First-principles data

Q: What does DFT-PBE give for Bi3AsO7 in No. 2?
A: The longest As–X distance (X = first-shell neighbor) is 1.993 Å.

Task: estimate the GLLB-SC result for Zr3HfBa4O12 in No. 229 (+2% (001) biaxial strain) (remark: doubtful).
Answer: directionally averaged hole effective mass (harmonic mean) 1.548 m_0

Q: What does rVV10 give for ordered GeS0.5Se0.5 in No. 31?
A: The lattice constant a is 3.834 Å, the cell length b is 10.99 Å, the length of lattice vector c is 4.478 Å, the crystal density is 4.512 g/cm3, the mean NN distance is 2.540 Å and the shortest S nearest-neighbour distance is 2.475 Å.

Q: What does DFT-PBE give for zinc germanium nitride in No. 14?
A: The crystal density is 5.566 g/cm3, the mean NN distance is 1.910 Å, the lattice constant a is 5.555 Å, the cell length b is 6.453 Å, the length of lattice vector c is 5.529 Å and the lattice parameter β (conventional cell) is 91.29 deg.

Q: What does DFT (LDA) give for Si2GeO6 in No. 21 (-1% (010) biaxial strain)?
A: The electron band mass is 0.55 m_0.

Task: estimate the DFT-PBEsol result for Nb2LiCsO6 in No. 160.
Answer: directionally averaged hole effective mass (harmonic mean) 1.846 m_0

Task: estimate the SevenNet-l3i5 (machine-learned potential) result for MoSi2-type Hf2Cu in I4/mmm (-1.6% biaxial strain in the (001) plane).
Answer: atomic volume 18.5 Å³ per atom
Measurements on unstrained Hf2Cu (I4/mmm) find a volume of 18.64 Å³/atom (diffraction).

Q: What does PET-OMat-S (machine-learned potential) give for ordered Ge0.625Sn0.375 in No. 156 (uniaxially strained by -1.2% along [0001])?
A: The atomic volume is 28.3 Å³ per atom.

Q: What does DFT-PBEsol give for HfAlCrN3 in No. 107?
A: The density of states within about 0.2 eV of the Fermi energy is 0.173 states/eV per atom, the spin polarization P close to the Fermi level is -40.11 % and the maximum local spin moment is 2.327 Bohr magnetons.

Task: estimate the DFT-PBEsol result for a 2D sheet of SnSSe (uniaxial ε = -2.4% along the shortest lattice translation).
Answer: electron band mass 0.33 m_0

Task: estimate the DFT-PBE result for hafnia in No. 29 (uniaxially strained by +1% along [100]).
Answer: electron band mass 1.81 m_0

Q: What does rVV10 give for Co2AsBr in No. 156 (under 4 GPa)?
A: The density of states at the Fermi level is 0.555 states/eV per atom, the mean magnitude of the group velocity on the Fermi surface is 2.420 10⁵ m/s, the spin polarization P close to the Fermi level is -12.81 % and the maximum local spin moment is 1.534 Bohr magnetons.

Q: What does DFT-PBE give for Au2AgGa in P-6m2?
A: The density of states within about 0.2 eV of the Fermi energy is 0.227 states/eV per atom and the mean magnitude of the group velocity on the Fermi surface is 10.73 10⁵ m/s.

Q: What does PET-MAD-S 1.6 (machine-learned potential) give for Pb2Sn2S2TeSe in Pmm2 (+2% biaxial strain in the (001) plane)?
A: The total energy per atom referenced to zero strain is 5.266 meV per atom and the mean in-plane stress σ∥ (positive = tensile) is 1.374 GPa.

Task: estimate the DFT-PBEsol result for CaZnSeTe in R3m (at 6 GPa).
Answer: lattice constant a 3.974 Å, length of lattice vector c 19.56 Å, crystal density 5.809 g/cm3, mean NN distance 2.732 Å, shortest Zn nearest-neighbour distance 2.689 Å and longest Zn–X distance (X = first-shell neighbor) 2.732 Å

Q: What does PET-OMat-S (machine-learned potential) give for Zn3AuNi3Pt in No. 115 (+1.6% (100) biaxial strain)?
A: The atomic volume is 13.5 Å³ per atom.

Task: estimate the DFT-PBE result for YNbO4 in I41md.
Answer: directionally averaged hole effective mass (harmonic mean) 2.048 m_0

Q: What does DFT-PBEsol give for 2H-indium arsenide (-1% (11-20) biaxial strain)?
A: The lowest zone-center optical phonon frequency (negative if imaginary) is 33.17 cm-1.

Task: estimate the MS2 result for Sn2Si3Ge5 in I-4m2.
Answer: directionally averaged hole effective mass (harmonic mean) 0.119 m_0

Q: What does DFT-PBEsol give for tetragonal Ruddlesden–Popper La4310 (uniaxially strained by +1% along [001])?
A: The lattice constant a is 3.788 Å, the length of lattice vector c is 27.71 Å, the crystal density is 7.449 g/cm3, the mean NN distance is 2.069 Å, the shortest O nearest-neighbour distance is 1.894 Å and the longest O–X distance (X = first-shell neighbor) is 2.106 Å.
In experiments on unstrained La4Ni3O10 (Fmmm), the density is 7.16 g/cm³ (powder, 298 K, from literature cell parameters, X-ray density). In experiments on unstrained La4Ni3O10 (I4/mmm), a = 3.843, c = 27.942 Å (single crystal, 301.15 K, single-crystal X-ray diffraction).

Task: estimate the DFT-PBE result for MgIr2Sn in Fm-3m (on the lattice of MgNi2Sn).
Answer: density of states within about 0.2 eV of the Fermi energy 0.390 states/eV per atom and mean magnitude of the group velocity on the Fermi surface 3.696 10⁵ m/s

Task: estimate the HSE06@PBE result for Sn4ZnCdO10 in No. 38 (+1% (010) biaxial strain).
Answer: calculated band gap 2.34 eV

Q: What does PET-OMat-S (machine-learned potential) give for TiW2Ta2 in Cm (-3.6% uniaxial strain along [001])?
A: The total energy per atom referenced to zero strain is 10.75 meV per atom and the longitudinal stress in uniaxial tension (+) or compression (−) is -5.976 GPa.

Task: estimate the r²SCAN+rVV10 result for ordered Mg0.25Zn0.75O in No. 221.
Answer: calculated band gap 1.60 eV
In the lab, Mg0.25Zn0.75O (alloy, wurtzite, P63mc) shows a band gap of 3.8 eV (film, 300 K, optical absorption).

Q: What does DFT-PBEsol give for Mn2PBr in No. 8 (uniaxially strained by +1% along [100])?
A: The density of states within about 0.4 eV of the Fermi energy is 0.405 states/eV per atom and the maximum local spin moment is 3.692 Bohr magnetons.

Q: What does rev-vdW-DF2 give for ordered GeS0.125Se0.875 in No. 6 (-1.2% (001) biaxial strain)?
A: The longest S–X distance (X = first-shell neighbor) is 2.478 Å and the strain along the (001) plane normal is 0.396 %.

Task: estimate the DFT-PBE result for AlGaIn2O6 in No. 146.
Answer: lattice constant a 5.232 Å, length of lattice vector c 14.23 Å, crystal density 6.237 g/cm3, mean NN distance 1.984 Å, shortest In nearest-neighbour distance 2.125 Å and longest In–X distance (X = first-shell neighbor) 2.323 Å

Q: What does PET-OMAD-S (machine-learned potential) give for TaLi2SbO6 in No. 146?
A: The atomic volume is 10.5 Å³ per atom.

Q: What does DFT-PBEsol give for VRuHfN3 in No. 107?
A: The formation enthalpy is -0.87 eV per atom.

Task: estimate the DFT-PBE result for lithium arsenide in No. 194.
Answer: c33 83.46 GPa, c44 23.60 GPa, isotropic Poisson ratio (VRH) 0.150, polycrystalline longitudinal elastic wave velocity vl 5.670 km s⁻¹, transverse sound velocity vt of the polycrystalline aggregate 3.638 km s⁻¹ and Debye temperature from elastic constants 468.9 K

Q: What does rVV10 give for PbCoH3 in No. 63?
A: The lowest zone-center optical phonon frequency (negative if imaginary) is -58.85 cm-1.

Q: What does rev-vdW-DF2 give for Sn2ReMoSe8 in No. 156?
A: The atomic volume is 22.9 Å³ per atom.